| Compound | Symmetry | Functional | Remark | Calculated bandgap [eV] | expt. |
|---|---|---|---|---|---|
| Li₃PaBr₈ | R3̄m, no. 166 | hybrid DFT (HSE06) | - | 2.59 | - |
| EuHfO3 | Imma | hybrid DFT (HSE06) | - | 2.18 | - |
| Sc₆P₂Se₃S | C2/m, no. 12 | hybrid DFT (HSE06) | - | 0.00 | - |
| CaPbI₄ | C2/m, no. 12 | hybrid DFT (HSE06) | - | 3.41 | - |
| Cs₂Rb₃LiI₆ | C2/m, no. 12 | r2SCAN+rVV10 | - | 4.20 | - |
| Sc₄MgRhGa₂ | R3̄m, no. 166 | DFT (r2SCAN) | - | 0.00 | - |
| Rb₂KCuO₂ | Pnnm, no. 58 | hybrid DFT (HSE06) | - | 2.79 | - |
| BaAg₅Al₇ | Imm2, no. 44 | DFT (r2SCAN) | - | 0.00 | - |
| ThNCl | P4/nmm, no. 129 | hybrid DFT (HSE06) | - | 3.62 | band gap 3.79 eV (UV-vis diffuse reflectance) |
| BiAlOsO₆ | P312, no. 149 | hybrid DFT (HSE06) | - | 0.68 | - |
| OsBr₂Cl₂ | Cmmm, no. 65 | hybrid DFT (HSE06) | - | 1.74 | - |
| KPrS₂ | R3̄m, no. 166 | GW (G0W0@r2SCAN) | 4f levels left out | 3.91 | - |
| K2NaZnH5 | I4/mcm | hybrid DFT (HSE06) | - | 4.04 | - |
| Rb₃GeS₃ | C2/m, no. 12 | hybrid DFT (HSE06) | - | 3.35 | - |
| NbBr₄ | C2/m, no. 12 | hybrid DFT (HSE06) | - | 1.76 | - |
| MnPS₄ | C2/m, no. 12 | hybrid DFT (HSE06) | - | 0.00 | - |
| C₄H₈AgNO₂S | P2₁2₁2₁, no. 19 | hybrid DFT (HSE06) | - | 4.88 | - |
| Sr₃MoN₄ | Pmn2₁, no. 31 | hybrid DFT (HSE06) | - | 3.19 | - |
| Rb₃KW₂S₈ | P3̄m1, no. 164 | r2SCAN+rVV10 | - | 2.34 | - |
| Cs2Mn3Te4 | Ibam | hybrid DFT (HSE06) | - | 2.82 | - |
| Y2Nb3Si4 | P21/c | DFT (r2SCAN) | - | 0.00 | - |
| C9H6BrClS | P21/c | hybrid DFT (HSE06) | - | 3.95 | - |
| ScCu₅Zn₇ | Imm2, no. 44 | DFT (r2SCAN) | - | 0.00 | - |
| BiCrWO₆ | P4₂nm, no. 102 | hybrid DFT (HSE06) | - | 2.91 | - |